Computed values

PBE0 gives trigonal In3P2As in #156 (biaxial ε∥ = -1%, (0001) plane) a calculated smallest direct gap of 1.834 eV. HSE06 hybrid DFT predicts that Mg3Zn3SSe5 in P3m1 (on the lattice of Cd3Zn3SSe5) has a calculated smallest direct gap of 2.733 eV. GW (G₀W₀@PBE) predicts that tetragonal ordered Sc0.5Al0.5N in #123 (-2% uniaxial deformation along [100]) has a calculated smallest direct gap of 1.553 eV. DFT (PBE) gives orthorhombic SnTiBa2O6 in #25 (+0.5% uniaxial deformation along [001]) a calculated smallest direct gap of 2.298 eV. HSE06 hybrid DFT gives orthorhombic ordered Sn0.25Si0.75O2 in #71 (biaxial ε∥ = +3%, (010) plane) a calculated smallest direct gap of 4.774 eV. PBE0 predicts that tetragonal SnHf2SiO8 in #119 (biaxial ε∥ = +2%, (001) plane) has a calculated smallest direct gap of 6.135 eV. DFT (PBE) gives a 2D sheet of Ge4S2SeTe a calculated smallest direct gap of 1.180 eV. PBE0 gives tetragonal TiZnCu2S4 in #82 a calculated smallest direct gap of 2.934 eV. DFT (PBE) gives hexagonal BiLi3 in #194 a calculated smallest direct gap of 0.841 eV. HSE06@PBE gives tetragonal Li3InH8N4 in #82 a calculated smallest direct gap of 2.084 eV. HSE06@PBE gives CsCNO in Pnma a calculated smallest direct gap of 5.879 eV. PBE+D3 predicts that Janus SnSSe in #156 (at 4 GPa) has a calculated smallest direct gap of 0.994 eV. GW (G₀W₀@LDA) gives wurtzite CuCl in P63mc a calculated smallest direct gap of 1.560 eV. When CuCl (zincblende, F-43m) is measured, the band gap is 3.4 eV. PBEsol+D3(BJ) predicts that orthorhombic SrH2 has a calculated smallest direct gap of 3.680 eV. DFT (PBEsol) gives BaSrZr2O6 in I-42m a calculated smallest direct gap of 3.554 eV. HSE06@PBE gives orthorhombic GaB2N3 in #44 a calculated smallest direct gap of 4.566 eV. DFT (PBEsol) predicts that tetragonal SnMg2SiSb4 in #82 has a calculated smallest direct gap of 0.677 eV. GW (G₀W₀@PBEsol) gives cubic ScNa3F6 in #225 a calculated smallest direct gap of 9.452 eV. DFT (PBEsol) gives orthorhombic ZnSiO3 in #72 a calculated smallest direct gap of 3.556 eV. B3PW91 predicts that monoclinic SnGe3SeTe3 in #8 has a calculated smallest direct gap of 1.307 eV. HSE06@PBE predicts that tetragonal ordered Hf0.5Zr0.5O2 in #88 (biaxial ε∥ = +1.5%, (001) plane) has a calculated smallest direct gap of 6.083 eV. HSE06 hybrid DFT gives Mo2SSe3 in Pmn21 (-2.4% biaxial strain in the (001) plane, other dimensions held) a calculated smallest direct gap of 1.588 eV. revPBE predicts that CsInCl2 in Cmcm has a calculated smallest direct gap of 2.090 eV. DFT (PBE) gives cubic PtNa2Cl6 in #225 a calculated smallest direct gap of 1.579 eV. PBE+D3 gives hexagonal GaAgO2 in #194 (fixed AgAlO2 cell) a calculated smallest direct gap of 1.973 eV. In the lab, unstrained GaAgO2 (β, cristobalite structure, Pna21) shows a band gap of 2.18 eV. DFT-LDA gives a 2D sheet of ordered AlSe0.5S0.5 a calculated smallest direct gap of 2.611 eV. revPBE predicts that orthorhombic HgZnSSe in #25 (biaxial ε∥ = -1.5%, (001) plane) (remark: doubtful: the gap is so narrow that the bands may be crossed or inverted) has a calculated smallest direct gap of 0.117 eV. HSE06@PBE gives B3N2P in Imm2 (+1.5% shear strain between [001] and [100]) a calculated smallest direct gap of 1.663 eV. HSE06@PBE gives orthorhombic BiPO4 in #63 (at 6 GPa) a calculated smallest direct gap of 5.686 eV. HSE06@PBE predicts that trigonal ordered Cd0.5Zn0.5Se in #156 has a calculated smallest direct gap of 1.533 eV. Experimentally, Cd0.5Zn0.5Se (alloy, F-43m) has a band gap of 2.1 eV (experimental value quoted from Adachi's 2009 compilation). PBEsol+D3 gives orthorhombic Li3PO4 in #62 a calculated smallest direct gap of 5.829 eV. Measurements on it find an optical gap of 8.16 eV (single crystal, 293 K, optical absorption edge at K = 100 cm-1). PBE+D3(BJ) gives hexagonal Ga3AlB4N4P4 in #187 (ε_biax = +3% in the (0001) plane, all other strains zero) a calculated smallest direct gap of 0.476 eV.